compound  symmetry  case  method  remark  result  experiment
CuSiO3  P21/m  -  hybrid DFT (HSE06)  not the ground state; doubtful  calculated maximum gap around the Fermi energy 3.787 eV  CuSiO3 (dehydrated dioptase, R-3): band gap = 3.52 eV (powder, 300 K, UV-VIS reflectance)
Co-Pt-Cu compound CoPt2Cu  -  film, in (110) orientation,, ca. 8 Å thick, outermost cobalt exchanged for iridium  DFT (r2SCAN)  -  E_vac − E_F 5.32 eV  -